First-principles data

HSE06 gives ordered Al1.5Ga0.5NP [Cmm2] an atomic volume of 14.9 Å3/atom.

HSE06 predicts that AuInSn [R-3m] has a calculated VBM–CBM gap of 0.00 eV.

LDA gives V2Ni2PtPd [Pmm2] a D(E) averaged from about 0.2 eV below to about 0.2 eV above EF of 0.855 states/eV per atom.

r²SCAN predicts that ordered Sr0.25Ca0.75O [Pm-3m] (+3% equibiaxial strain in (001), other strain components zero) has a mean nearest-neighbour distance of 2.451 Å, a minimum first-shell distance around Sr of 2.451 Å and a distance from strontium to the furthest atom in its first coordination sphere of 2.524 Å.

OFR2 gives Mg5GaSn [P4/mmm] a D(E) averaged from about 0.2 eV below to about 0.2 eV above EF of 0.279 states/eV per atom.

r²SCAN predicts that Hf3VC4 [Pmmm] has an enthalpy of formation of -0.90 eV per atom.

r²SCAN predicts that CsCu2BiCl6 [R-3] has an atomic volume of 33.3 Å3/atom.

GW (G0W0@r2SCAN) predicts that ZnAl4P4S [R3m] (fixed ZnGa4P4S cell) has a calculated VBM–CBM gap of 2.50 eV.

r²SCAN gives ordered In0.5Al0.5N [R-3m] (+3.6% (0001) biaxial strain) (remark: doubtful) an average κL at 300 K of 5.217 W/m-K, a κL perpendicular to c at 300 K of 4.597 W/m-K, a c-axis phonon thermal conductivity κph at T = 300 K of 6.457 W/m-K and an isotropic average of the lattice thermal conductivity tensor at 300 K in the absence of isotopic disorder of 5.219 W/m-K.

WC predicts that rock-salt ScN [Fm-3m] has an atomic volume of 11.2 Å3/atom. In the lab, ScN (Fm-3m) shows a volume of 11.46 Å³/atom (diffraction).

PBEsol predicts that Rb3NbSe3Te [R3m] has an electron band mass of 1.18 m_0.

r2SCAN+rVV10 predicts that CoCu5 [Cmmm] has an enthalpy of formation of 0.08 eV per atom.

HSE06 predicts that CaMgPtGe2 [I-4m2] has a lowest q = 0 optical phonon frequency ν_opt (minus sign if imaginary) of 84.50 cm-1.

MS1 gives Nb2CSb MAX phase an atomic volume of 15.7 Å3/atom.

MACE-MPA-0 (machine-learned potential) gives ordered LiIn0.5Ga0.5S2 [I-4] a lowest q = 0 optical phonon frequency ν_opt (minus sign if imaginary) of 102.8 cm-1.

HSE06 gives ordered In0.4Ga0.6P0.4As0.6 [Imm2] an a-axis length of 4.058 Å, a lattice parameter b of 4.077 Å, a unit-cell parameter c of 28.99 Å, a crystallographic density Dx of 5.024 g/cm³, a mean nearest-neighbour distance of 2.460 Å and a minimum first-shell distance around Ga of 2.410 Å.

B1WC predicts that NaS [P-1] has a calculated VBM–CBM gap of 2.76 eV.

PBEsol+SOC predicts that MgHfPtZn [F-43m] (5 GPa) has a lowest q = 0 optical phonon frequency ν_opt (minus sign if imaginary) of 107.8 cm-1.

PBEsol gives Ti3AlB4 [Pmmm] an atomic volume of 10.1 Å3/atom.

HSE12s gives NaLaTi2O6 [R3] (remark: doubtful) a calculated VBM–CBM gap of 3.97 eV.

RPA@r2SCAN gives Mo2Ru [Fd-3m] an enthalpy of formation of 0.35 eV per atom.

r²SCAN predicts that ScIr3B2 [P6/mmm] has an atomic volume of 12.9 Å3/atom.

HSE06 gives YNiSb [P63/mmc] an atomic volume of 20.8 Å3/atom. When YNiSb (F-43m) is measured, the volume is 20.96 Å³/atom (diffraction).

MS-B86bl predicts that L21 MnFe2Ga (remark: not the ground state; doubtful) has an atomic volume of 11.7 Å3/atom.